Calculated properties

Formula, Space group, Theory, Volume [Å³/atom], expt.
WLiN2, #194, rev-vdW-DF2, 10, -
TaC, #194, r2SCAN, 11, TaC (Fm-3m): volume = 11.04 Å³/atom (diffraction)
CsK2As, Fm-3m, r²SCAN+rVV10, 34, -
SiSF8, R3, r²SCAN+rVV10, 14, -
TiCs4O4, #2, r2SCAN, 26, -
Tc7OsN4, #194, r2SCAN, 11, -
AuCu3KTe2, #129, r2SCAN, 23, -
ordered Hg0.25Cd0.75Se, #186, r²SCAN+rVV10, 29, -
In14Ag3Rh13, #123, r2SCAN, 17, -
AgScGeSe3, R3m, r2SCAN, 24, -
MnYCsS3, #63, r²SCAN+rVV10, 27, -
Ba2TiO4, Pnma, r2SCAN, 20, Ba2TiO4 (P21/c): volume = 17.65 Å³/atom (diffraction)
LiMg4Cu4Ge4, Pmm2, r²SCAN+rVV10, 16, -
Ta2Sn3TiAl2O16, #3, r2SCAN, 11, -
Cr3GaMn2Se8, #166, r2SCAN, 22, -
In2TeO6, #136, r2SCAN, 12, -
PdRb5O2Te, #123, r²SCAN+rVV10, 33, -
TiCs4SiAs4, #23, r2SCAN, 36, -
Li2GeS3, #44, r²SCAN+rVV10, 20, -
Mg3WO6, Pc, r²SCAN+U, 10, -
Li2Ge2As2O10, #146, r2SCAN, 12, -
PbCO3, #186, rev-vdW-DF2, 14, PbCO3 (Pnma): volume = 13.54 Å³/atom (diffraction)
BeZnS2, #26, r2SCAN, 17, -
GaCo8Fe4Mn3, #221, r2SCAN, 11, -